Computed values

distorted inverse spinel lithium copper vanadate by DFT (LDA) (remark: in its own antiferromagnetic order) => magnetic moment 0.00 μB/atom [measured: saturation moment per atom 0.1643 μB (single crystal, in a saturating field, along c, 1.3 K, pulsed-field magnetisation)]